filled skutterudite NdFe4Sb12: theory against experiment

### Lattice constant a
| source | value | notes |
|---|---|---|
| DFT (PBE) | 9.18 Å | calculated |
| expt. | 9.13 Å | filled skutterudite |
| expt. | 9.136 Å | polycrystal, powder X-ray diffraction |